## PbFCl-type LaSF, +1% (001) biaxial strain
GW (G0W0 from PBE) results
computed minimum direct band gap: 2.780 eV
measured: unstrained LaSF (P4/nmm): band gap = 2.71 eV (powder, diffuse reflectance)

## trigonal W3Se2Te4 (P3m1, trigonal), -1.6% [1-100] uniaxial strain
rev-vdW-DF2 results
electron effective mass m*: 0.46 mₑ